Calculated properties

## antiperovskite Ca3SnO [Pm-3m], Se substituting for O, 1 in 7
HSE06 results
calculated largest Eg near the Fermi energy: 0.355 eV
calculated E_gap (HOMO-LUMO): 0.355 eV

## Ag5InF8 [I-4], neutral F interstitial, 28-atom cell
optB88-vdW results
calculated largest Eg near the Fermi energy: 0.456 eV
calculated E_gap (HOMO-LUMO): 0.000 eV

## CuInBrI3 [P1], Cd substituting for In, 1 in 5
LDA results
calculated largest Eg near the Fermi energy: 1.346 eV
calculated E_gap (HOMO-LUMO): 0.000 eV

## CsLi2H3O3 [P21/m], K substituting for Cs, 1 in 4
HSE06 results
calculated largest Eg near the Fermi energy: 6.016 eV
calculated E_gap (HOMO-LUMO): 6.016 eV

## LiO [P-6m2]
DD-RSH-CAM results
calculated largest Eg near the Fermi energy: 7.047 eV
calculated E_gap (HOMO-LUMO): 7.047 eV
measured: LiO (P63/mmc): optical gap 3.0 eV (powder, 295 K, UV/Vis diffuse reflectance)

## In2GaAl5N8 [Cm], neutral N vacancy (site 6 of 8), 32-atom cell
HSE06 results
remark: doubtful: the moment doesn't fit the electron count, so bands are partly filled on this k-mesh
calculated largest Eg near the Fermi energy: 2.206 eV
calculated E_gap (HOMO-LUMO): 0.000 eV
net spin magnetisation per cell: 0.500 μB
max. atomic spin moment ms: 0.032 μB

## Rb2GeCl4Br2 [I4/mmm], neutral Ge vacancy, 36-atom cell
HSE06 results
calculated largest Eg near the Fermi energy: 2.132 eV
calculated E_gap (HOMO-LUMO): 2.132 eV
net spin magnetisation per cell: 4 μB
max. atomic spin moment ms: 0.751 μB

## Y6ScGaN8 [R-3m], C substituting for N (site 2 of 4), 1 in 24
HSE06 results
remark: doubtful: a hybrid seldom loses a moment, so this one has probably kept a false state from its start
calculated largest Eg near the Fermi energy: 0.671 eV
calculated E_gap (HOMO-LUMO): 0.000 eV
net spin magnetisation per cell: 0.000 μB
max. atomic spin moment ms: 0.001 μB

## NaTaN2 [I-42d], neutral N vacancy, 32-atom cell
r2SCAN+D3(BJ)-ATM results
calculated largest Eg near the Fermi energy: 1.632 eV
calculated E_gap (HOMO-LUMO): 0.187 eV

## MgFeAlO4 [Imma]
GW (G₀W₀@r2SCAN) results
calculated largest Eg near the Fermi energy: 4.813 eV
calculated E_gap (HOMO-LUMO): 4.813 eV

## eulytine (bismuth orthosilicate), Cr substituting for Si, 1 in 6
HSE06 results
calculated largest Eg near the Fermi energy: 3.662 eV
calculated E_gap (HOMO-LUMO): 3.662 eV
net spin magnetisation per cell: 2 μB
max. atomic spin moment ms: 1.851 μB
measured: undoped Bi4Si3O12 (I-43d): optical gap 4.35 eV (single crystal, transmission cut-off wavelength)

## ZnAl6SnN8 [P-42m], Ga substituting for Al (site 3 of 3), 1 in 12
PBEsol results
calculated largest Eg near the Fermi energy: 1.757 eV
calculated E_gap (HOMO-LUMO): 1.757 eV